Crystal	Symmetry	Case	Theory	Remark	Result	measured
monoclinic ScAl2BN4	Cm	constrained to the GaAl2BN4 lattice	r²SCAN+rVV10	doubtful	orientationally averaged effective hole mass (harmonic average) 0.924 m0	-
Ga4Al2N5P	P3m1	-	PBE	-	volume per atom 13 Å3/atom	-
monoclinic TiMo2SnS8	C2/m	uniaxially strained by +2.25% along [100], zero transverse strain	MACE-MPA-0 (machine-learned potential)	-	strain energy Es 2.738 meV atom⁻¹; σ (uniaxial, tension positive) 1.856 GPa	-
GaAl2As3	P3m1	+1.6% uniaxial strain along [1-100]	PBEsol	-	orientationally averaged effective hole mass (harmonic average) 0.170 m0; strain energy Es 1.902 meV atom⁻¹; σ (uniaxial, tension positive) 1.712 GPa	-
SnSiO4	P21/c	+1% uniaxial strain along [100]	LDA	-	orientationally averaged effective hole mass (harmonic average) 1.458 m0; strain energy Es 0.727 meV atom⁻¹; σ (uniaxial, tension positive) 2.396 GPa	-
α-tin	Fd-3m	-1.5% [111] uniaxial strain	GFN1-xTB (tight binding)	-	volume per atom 34 Å3/atom	unstrained Sn (Fd-3m): volume = 34.19 Å³/atom (diffraction)
trigonal GeBi2Ga2Te7	P-3m1	-	SCAN	-	N(E) within ~0.4 eV of EF 0.326 states/eV per atom	-
orthorhombic Nb4CN3	Pmn21	-	r²SCAN	-	calculated electronic band gap 0.0 eV	-
rhombohedral Hf2Zr2CN3	R3m	-	PET-OMat-S (machine-learned potential)	-	polycrystalline shear modulus in the Voigt-Reuss-Hill approximation 144.1 GPa; modulus of elasticity (Hill average) 359.0 GPa; elastic tensor component C11 424.3 GPa; elastic tensor component C12 135.3 GPa; elastic tensor component C13 151.4 GPa; elastic tensor component C33 394.9 GPa	-
hexagonal Hf2N2S	P63/mmc	-	PBE0	-	calculated electronic band gap 2.5 eV	-
monoclinic Cd5ZnSSe5	Cm	-1.2% [010] uniaxial strain	r²SCAN	-	orientationally averaged effective hole mass (harmonic average) 0.265 m0; strain energy Es 0.677 meV atom⁻¹; σ (uniaxial, tension positive) -0.594 GPa	-
monoclinic SbSeS	C2/m	-	HSE06	-	calculated electronic band gap 1.2 eV	-